Calculated properties

formula; symmetry; case; functional; remark; result; measured
Ta3NbCr2; P4/mmm; -; r²SCAN; without LO-TO splitting; top zone-centre optical mode 277 1/cm; -
ordered GaP0.4As0.6; R3m; on the lattice of In5P2As3; r²SCAN+rVV10; -; calculated VBM–CBM gap 0.00 eV; unstrained GaP0.4As0.6 (alloy, F-43m): band gap 1.91 eV (300 K)
LiNO2; Imm2; -; HSE06; -; ΔE_f -0.89 eV/atom; LiNO2 (phase not stated): formation enthalpy -372.4 kJ/mol (298 K)
AgO4S; I-4; -; PBEsol; -; lowest ω_opt(Γ) (< 0 if imaginary) -36.26 1/cm; -